Computed values

NbTi3O8 [Cmmm], V substituting for Ti (site 1 of 2), 1 in 6 by DFT-PBEsol → a-axis length 6.548 Å, cell length b 6.586 Å, lattice constant c 5.917 Å, average nearest-neighbor distance at the 6-coordinate dopant site 1.974 Å, volume change per atom -0.543 %
iron (Fe) [#63], Co_Fe, under +1.5% of biaxial strain in the (10-10) plane, 12.5% Co by DFT-PBE (remark: doubtful) → a-axis length 2.495 Å, cell length b 4.221 Å, lattice constant c 3.943 Å, average nearest-neighbor distance at the 12-coordinate dopant site 2.450 Å, volume change per atom -0.009 %
rutile magnesium fluoride by DFT-PBEsol → a-axis length 4.639 Å, lattice constant c 3.062 Å, calculated density 3.140 g cm⁻³, ⟨dNN⟩ 1.990 Å, closest atom–atom distance 1.990 Å; vs lab value: a = 4.64, c = 3.06 Å (rutile), density 3.14 g/cm³ (sellaite)
SnSi₂Ge₃ [#156] by DFT-PBEsol → a-axis length 4.050 Å, lattice constant c 9.949 Å
SiGe [#8] by DFT-PBEsol → a-axis length 13.03 Å, cell length b 3.931 Å, lattice constant c 9.623 Å
W₂Mo₃S₃Se₇ [#8] by r2SCAN+D3(BJ) → a-axis length 13.00 Å, cell length b 3.261 Å, lattice constant c 14.72 Å
CdSnSb2 [R3m] by DFT-PBE → a-axis length 4.703 Å, lattice constant c 22.76 Å, calculated density 5.425 g cm⁻³, ⟨dNN⟩ 2.837 Å, closest atom–atom distance 2.784 Å
C15 CaAl2 [Fd-3m], Zr substituting for Ca, 6.25% Zr by DFT (r2SCAN) → a-axis length 7.946 Å, average nearest-neighbor distance at the 16-coordinate dopant site 3.271 Å, volume change per atom -1.262 %
CoCu₃ [#123] by DFT-PBEsol → a-axis length 2.473 Å, lattice constant c 7.314 Å, calculated density 9.261 g cm⁻³, ⟨dNN⟩ 2.473 Å, closest atom–atom distance 2.473 Å
Mg₂CdZnS₄ [#6], P_S (next to 3 Mg and 1 Zn), 1 in 16 by DFT-PBEsol → a-axis length 6.935 Å, cell length b 3.947 Å, lattice constant c 6.962 Å, average nearest-neighbor distance at the 4-coordinate dopant site 2.479 Å, volume change per atom 0.557 %
GeSi₇ [#11], Sb_Si (site 4 of 7), 1 in 28 by DFT (r2SCAN) → a-axis length 6.732 Å, cell length b 3.895 Å, lattice constant c 12.85 Å, average nearest-neighbor distance at the 4-coordinate dopant site 2.569 Å, volume change per atom 1.549 %
GeSSe [#156] by PBE+D3(BJ) → a-axis length 3.509 Å, lattice constant c 5.830 Å
Si₂CGe [#160], Al_Si (next to 1 Ge and 3 Si), 1 in 14 by DFT (r2SCAN) → a-axis length 3.511 Å, lattice constant c 17.86 Å, average nearest-neighbor distance at the 4-coordinate dopant site 2.340 Å, volume change per atom 0.200 %
Cu₄Zn [#187] by DFT-PBE → a-axis length 2.607 Å, lattice constant c 20.95 Å
B32 lithium aluminide by DFT-PBE → a-axis length 6.366 Å, calculated density 1.747 g cm⁻³, ⟨dNN⟩ 2.757 Å, closest atom–atom distance 2.757 Å; vs lab value: a = 6.36 Å, density 1.725 g/cm³ (δ, cubic)
TaFeP [#62] by DFT-PBEsol → a-axis length 6.072 Å, cell length b 3.567 Å, lattice constant c 6.887 Å, calculated density 11.92 g cm⁻³, ⟨dNN⟩ 2.345 Å, closest atom–atom distance 2.239 Å
tantalum disilicide (TaSi₂) [#151], Ni_Si, 1 in 18 by DFT-PBEsol → a-axis length 4.755 Å, lattice constant c 6.576 Å, average nearest-neighbor distance at the 14-coordinate dopant site 2.802 Å, volume change per atom -0.119 %
RuNiSi₂ [#4] by DFT (r2SCAN) → a-axis length 4.563 Å, cell length b 4.613 Å, lattice constant c 4.568 Å, calculated density 7.460 g cm⁻³, ⟨dNN⟩ 2.364 Å, angle between the a and c axes of the conventional cell 90.08 degrees
alpha-ZrSi [Pnma], Al substituting for Si, under -1.6% of biaxial strain in the (001) plane, 6.25% Al by DFT-PBEsol → a-axis length 6.837 Å, cell length b 3.715 Å, lattice constant c 5.343 Å, average nearest-neighbor distance at the 9-coordinate dopant site 2.716 Å, volume change per atom 0.491 %
ScCu₂InO₄ [#164] by DFT (LDA) → a-axis length 3.222 Å, lattice constant c 11.34 Å, calculated density 5.715 g cm⁻³, ⟨dNN⟩ 1.880 Å, closest atom–atom distance 1.791 Å
actinium nitride (AcN) [#186], Si_N, 5.56% Si by DFT (r2SCAN) → a-axis length 4.312 Å, lattice constant c 6.353 Å, average nearest-neighbor distance at the 4-coordinate dopant site 2.947 Å, volume change per atom 2.505 %
A15 Ta₃Sn by DFT-PBEsol → a-axis length 5.263 Å, calculated density 15.07 g cm⁻³, ⟨dNN⟩ 2.709 Å, avg. distance from Sn to its 12 NNs 2.942 Å; vs lab value: a = 5.278 Å (beta-W type, polycrystal, X-ray diffraction)
Ge₂Si₃ [#12], Bi_Ge (next to 3 Ge and 1 Si), 1 in 12 by DFT-PBE → a-axis length 6.888 Å, cell length b 3.979 Å, lattice constant c 16.41 Å, average nearest-neighbor distance at the 4-coordinate dopant site 2.699 Å, volume change per atom 2.316 %
Hf₂ZrSe₆ [#164], P_Se (site 2 of 3), 4.17% P by PBE+D3(BJ) → a-axis length 3.723 Å, lattice constant c 17.98 Å, average nearest-neighbor distance at the 3-coordinate dopant site 2.555 Å, volume change per atom -1.152 %